Calculated properties

In7GaAs5Sb3 (space group R3m, rhombohedral), neutral As antisite on the In site (AsIn) (site 5 of 7), 48-atom cell, from the pure elements / PBEsol (remark: doubtful: it relaxed to a cell whose proportions differ from the given one's by over 8%) / energy of formation: 1.66 eV
HfZr3GaSi (space group C2) / r2SCAN / ΔE_f: -0.67 eV atom⁻¹
Sc5SiTe5 (space group C2/m) / BEEF-vdW / computed E_g: 0.00 eV
Ruddlesden-Popper Ba2SnO4 (space group I4/mmm, tetragonal), Sr incorporated on the Ba sublattice (SrBa), 1 in 10 / rev-vdW-DF2 (remark: doubtful: it includes the strain energy of another functional's geometry) / substitutional energy: 0.07 eV
L12 Pd3Sn (space group Pm-3m, cubic), Ta incorporated on the Pd sublattice (TaPd), 1 in 24 / PBEsol (remark: doubtful) / substitutional energy: 0.93 eV
PbSnTe2 (space group R3m, rhombohedral), (11-20) surface, 4.4 Å film / HSE06 / surface energy γ: 0.21 J m-2
YPdNiIn (space group F-43m, cubic) / MACE-MPA-0 (machine-learned potential) / wavenumber of the lowest-lying optical phonon at the Brillouin zone centre (negative if imaginary): 69.21 cm^-1
Mg4SnSb (space group P4/mmm, tetragonal) / HSE06 (remark: doubtful) / electronic density of states near the Fermi level (within about 0.4 eV): 0.348 states/eV per atom
KInP2S7 (space group C2), Ge substituting for P, 1 in 6 / LDA (remark: doubtful: it includes the strain energy of another functional's geometry) / substitutional energy: 0.93 eV
TaNb2WSe8 (space group Pmm2, orthorhombic), neutral Se antisite on the Ta site (SeTa), 48-atom cell / HSE06+D3(BJ) / electronic density of states near the Fermi level (within about 0.4 eV): 0.315 states/eV per atom
TiPdGe (space group P-62m, hexagonal), Hf incorporated on the Ti sublattice (HfTi), 16.7% Hf / PBEsol / electronic density of states near the Fermi level (within about 0.4 eV): 0.597 states/eV per atom
Sc3Te2S2 (space group P-1), Se substituting for S, 1 in 10 / HSEsol / electronic density of states near the Fermi level (within about 0.4 eV): 0.258 states/eV per atom
Ba2CuO3 (space group C2/m) / r2SCAN / V/N: 17.0 Å³/atom
SrLa5Ag6, (010) film, about 8 Å thick ({110} on the underlying cubic axes) / vdW-DF-cx (remark: doubtful) / electronic density of states near the Fermi level (within about 0.2 eV): 1.103 states/eV per atom
CoAsS (space group P213, cubic) / HSE06 / V/N: 14.1 Å³/atom; vs measured: CoAsS (Pca21): volume 14.51 Å³/atom (diffraction)
Ba5SrTi4O14 (space group Amm2, orthorhombic) / rigid-ion Morse (force field) / V/N: 14.1 Å³/atom
Nb2W3MoC6 (space group Pmm2) / PET-OMat-S (machine-learned potential) / incompressibility: 334 GPa
MnFeCoPd8 (space group Cm, monoclinic) / MVS / net magnetization: 1.08 μB/atom
Hf2N2Se (space group Immm, orthorhombic) / r2SCAN (remark: doubtful) / electron effective mass m*: 0.45 m0
MnZnFe4O8 (space group F-43m), neutral Fe vacancy, 28-atom cell / HSE06 / electronic density of states near the Fermi level (within about 0.4 eV): 0.046 states/eV per atom / spin polarisation near the Fermi level: 90.06 % / total magnetization of the cell: 18 Bohr magnetons / maximum local spin moment: 3.890 Bohr magnetons
AlSbO4 (space group C2/m) / optB88-vdW / ΔE_f: -2.03 eV atom⁻¹
Hf6FeTe2 (space group P31m, trigonal), P incorporated on the Te sublattice (PTe), 1 in 6 / PET-OMAD-S (machine-learned potential) / substitutional energy: -1.22 eV
MgZr, (001) surface slab, about 10 Å thick ({100} on the underlying cubic axes), with Ag for the outermost Mg / EV93 / E_vac − E_F: 2.95 eV
TiMo3S4Se4 (space group P3m1, trigonal), Br incorporated on the S sublattice (BrS) (site 1 of 4), 1 in 16 / r2SCAN+D3(BJ) / substitutional energy: 1.34 eV